Computed values

Experiment gives CaI2 (P-3m1) a formation enthalpy of -533.5 kJ/mol (single crystal, 298 K). Calculations on CaI2 (space group P-3m1) with PBE0 yield a ΔEf of -1.83 eV per atom. With rVV10, we obtain for Pr3Ga3Ge2O10S3 (space group P-62c) a ΔEf of -2.23 eV per atom. Experiment gives TaFe2 (P63/mmc) a formation enthalpy of -57.8 kJ/mol. Calculations on C14 Laves phase TaFe2 with r2SCAN+rVV10, corrected for spin-orbit coupling yield a ΔEf of -0.10 eV per atom. Measurements on ZrAl2 (P63/mmc) find a formation enthalpy of -147 kJ/mol (give or take 0.024, at 298 K, from a review of thermodynamic studies). Calculations on hexagonal Laves phase ZrAl2 with MACE-MPA-0 (a learned potential that was trained on PBE), at its own relaxed structure and not DFT's yield a ΔEf of -0.54 eV per atom. As measured, YIr (Pm-3m) has a formation enthalpy of -132 kJ/mol, or -0.683 eV/atom (powder, direct synthesis calorimetry at 1473 K). Calculations on B2 YIr with HSE06, corrected for spin-orbit coupling yield a ΔEf of -0.87 eV per atom. Experimentally, KOH (P21/m) has a formation enthalpy of -104 kcal/mol. With rVV10, we obtain for KOH (space group P2_1/c, no. 14) a ΔEf of -1.46 eV per atom. In experiments on MnMoO4 (C2/m), the formation enthalpy is -2.06 eV/atom (298 K, thermochemical tables). With GGA-PBEsol, we obtain for wolframite-type MnMoO4 a ΔEf of -1.87 eV per atom. With r2SCAN0, we obtain for RbCuZrSe3 (rubidium copper zirconium selenide) (space group Cmcm, no. 63) a ΔEf of -1.44 eV per atom. Experiment gives PbCrO4 (P21/c) a formation enthalpy of -930.9 kJ/mol (298.15 K). With GGA-PBEsol, we obtain for PbCrO4 (space group P21/c) a ΔEf of -1.71 eV per atom. As measured, LaTe (Fm-3m) has a formation enthalpy of -279.2 kJ/mol (298 K, Knudsen effusion mass spectrometry). With HSE06+D3, we obtain for B1 LaTe a ΔEf of -1.86 eV per atom. With MS2, we obtain for monoclinic perovskite BiMnO3 (space group C2/c, no. 15) a ΔEf of -1.55 eV per atom. With revPBE, we obtain for defect chalcopyrite CdGa2S4 (space group I-4, no. 82) a ΔEf of -0.66 eV per atom. Calculations on IrSe2 (iridium selenide) (space group Pnma, no. 62) with B3LYP yield a ΔEf of -0.43 eV per atom. With BEEF-vdW, we obtain for TbMnO3 (space group Pnma) a ΔEf of -2.71 eV per atom. With RPA, we obtain for C15 LaRh2 (space group Fd-3m) (on the r2SCAN structure) a ΔEf of -0.62 eV per atom. Calculations on Tl2TeI6 (space group P2_1/c, no. 14) with r2SCAN+D4 yield a ΔEf of -0.44 eV per atom. Calculations on half-Heusler TiNiSn (space group F-43m, no. 216) with PET-OMat (a learned potential that was trained on PBE), at its own relaxed structure and not DFT's yield a ΔEf of -0.54 eV per atom. With GGA-PBE, we obtain for K3Ta2AsSe11 (space group Cc, no. 9) a ΔEf of -0.73 eV per atom. In the lab, Cu3N (Pm-3m) shows a formation enthalpy of 17.8 kcal/mol (298 K). With PBE+D3, we obtain for Cu3N (copper nitride) (space group Pm-3m, no. 221) a ΔEf of 0.40 eV per atom. With HSE06+D3, we obtain for La5Ge3 (space group P63/mcm) a ΔEf of -0.85 eV per atom. In the lab, ThSi2 (P6/mmm) shows a formation enthalpy of -174.1 kJ/mol (hexagonal, 298 K). With BEEF-vdW, we obtain for ThSi2 (thorium silicide) (space group P6/mmm, no. 191) a ΔEf of -0.61 eV per atom. With r²SCAN, we obtain for wurtzite-stannite Cu2CdGeS4 a ΔEf of -0.52 eV per atom. Measurements on FeOCl (Pmmn) find a formation enthalpy of -407.1 kJ/mol (298 K). With HSE06+D3, we obtain for FeOCl (space group Pmmn, no. 59) a ΔEf of -1.51 eV per atom. Measurements on PbWO4 (I41/a) find a formation enthalpy of -1121 kJ/mol, or -1.937 eV/atom (298 K, Kubaschewski's thermochemical tables). Calculations on scheelite-type PbWO4 (space group I4_1/a, no. 88) with B3LYP yield a ΔEf of -2.10 eV per atom. In experiments on LiBr (Fm-3m), the formation enthalpy is -83.9 kcal/mol (NaCl type, 298 K). Calculations on NaCl-type LiBr with r2SCAN+D3 yield a ΔEf of -1.76 eV per atom. With optB88-vdW, we obtain for CuAlTe2 (space group I-42d) a ΔEf of -0.37 eV per atom. With rVV10, we obtain for CeRhAs (cerium rhodium arsenide) (space group Pnma, no. 62) a ΔEf of -1.08 eV per atom. As measured, NbCo3 (phase not stated) has a formation enthalpy of -14.1 kcal/mol (298 K). With B3LYP, we obtain for NbCo3 intermetallic (space group P6_3mc, no. 186) a ΔEf of 0.03 eV per atom. In the lab, LiBO2 (P21/c) shows a formation enthalpy of -2.674 eV/atom (298 K). With GGA-PBE, we obtain for LiBO2 (space group P2_1/c, no. 14) a ΔEf of -2.39 eV per atom. In experiments on NaBr (Fm-3m), the formation enthalpy is -361 kJ/mol (cubic, 298 K). Calculations on rock-salt NaBr (space group Fm-3m, no. 225) with revPBE+D3 yield a ΔEf of -1.67 eV per atom. With RPBE, we obtain for CuSCN (space group Pbca, no. 61) a ΔEf of 0.21 eV per atom. When La3Se4 (I-43d) is measured, the formation enthalpy is -1340 kJ/mol (298 K). With revTPSS, we obtain for Th3P4-type La3Se4 a ΔEf of -2.15 eV per atom.